First-principles data

1. F₄NaY (#166): r²SCAN (remark: doubtful: it includes the strain energy of another functional's geometry) formation energy per atom -3.9 eV atom⁻¹ [lab value: F4NaY (alloy, P-6): formation enthalpy -3.992 eV/atom (298 K, oxide melt solution calorimetry)]
2. B20 NiSi: AM05 (remark: doubtful: it includes the strain energy of another functional's geometry) formation energy per atom -0.6 eV atom⁻¹ [lab value: NiSi (Pnma): formation enthalpy -86.3 kJ/mol, or -0.447 eV/atom]